compound & space group & system & theory & average volume per atom [Å^3/atom] & experiment \\
\hline
Pt$_{3}$Pd$_{3}$GeSi$_{2}$ & P$\bar{6}$ & - & MACE-MPA-0 (machine-learned potential) & 15.0 & - \\
SbGa$_{3}$N$_{2}$AsP & Cm & - & DFT-PBEsol & 17.8 & - \\
fcc Pd & - & - & DFT-PBE & 15.5 & volume = 14.71 Å³/atom (diffraction) \\
TiWN & Cm & - & DFT-r2SCAN & 12.1 & - \\
Hf$_{3}$SSe$_{5}$ & R3 & (0001) in-plane biaxial strain of -0.5% & r2SCAN+D3(BJ) & 24.5 & - \\
tetragonal BaCaTi$_{2}$O$_{6}$ & P4/mmm, no. 123 & - & MACE-MPA-0 (machine-learned potential) & 12.4 & - \\
Al4Te2SeS & P3m1 & - & PBEsol+D3 & 26.7 & - \\
InAs & P63/mmc & - & DFT-PBEsol & 22.9 & InAs (F-43m): volume = 27.79 Å³/atom (diffraction) \\
MoGeSi & I4mm & (001) in-plane biaxial strain of -1% & DFT-PBE & 14.3 & - \\
ZrTi9Ge6 & Amm2 & at 3 GPa & MACE-MPA-0 (machine-learned potential) & 16.2 & - \\
WS$_{2}$ & P6$_{3}$/mmc & (0001) in-plane biaxial strain of +2% & GFN1-xTB (tight binding) & 17.6 & unstrained WS2 (P63/mmc): volume = 17.68 Å³/atom (diffraction) \\
HfCe$_{2}$O$_{6}$ & P$\bar{3}$m1 & - & CHGNet 0.3.0+D3(BJ) (machine-learned potential) & 12.5 & - \\